{"formula": "S", "sg": "Cmcm", "case": "under 4.5 GPa", "xc": "PET-MAD-S 1.6+D3(BJ) (machine-learned potential)", "cell volume per atom [Å³ per atom]": 20.2, "observed": "S (Fddd) at ambient pressure: volume 25.32 Å³/atom (diffraction)"}